## Ge2Si3 [Cm, #8], V_Si^0 (site 3 of 6), 30-atom cell
PBEsol results
mean outward NN displacement Δr around the defect: -0.361 angstrom
largest displacement of a host atom: 0.701 angstrom

## NbYO4 [P2/c, #13], Y_i^0, 24-atom cell
PBE0 results
theoretical largest energy gap near the Fermi level: 3.257 eV
theoretical occupied-unoccupied gap: 1.066 eV
net magnetic moment of the simulation cell (spin only): 1 Bohr magnetons
largest on-site spin moment: 0.330 Bohr magnetons
measured: undoped NbYO4 (C2/c): band gap = 4.4 eV (transmittance)

## Ca2PbO4 [Pbam], neutral Ca vacancy, 28-atom cell
PBEsol+U+D3 results
net magnetic moment of the simulation cell (spin only): 1.998 Bohr magnetons
largest on-site spin moment: 0.494 Bohr magnetons

## MgO [Fm-3m, #225], (001) facet, 6.3 Å film
PBE results
remark: doubtful: it includes the strain energy of another functional's geometry
γ_surf: 0.81 J/m^2
measured: surface energy = 1.15 J/m² (single crystal, (001) face, 298 K, in air, cleavage)

## Si5C3Ge2 [R3m]
PBEsol results
N(E) within ~0.4 eV of E_F: 0.239 states/eV per atom

## Ta2Si, thin (101)-oriented layer, about 10 Å thick, with Pb for the outermost Si
r²SCAN results
work function Φ: 4.02 eV

## YAg2 [I4/mmm], (100) surface, 7.3 Å film
PW91 results
remark: doubtful: it includes the strain energy of another functional's geometry
γ_surf: 1.25 J/m^2

## ZrSrO2 [R3m, #160], (11-20) facet, 5.5 Å film
r²SCAN results
γ_surf: 0.52 J/m^2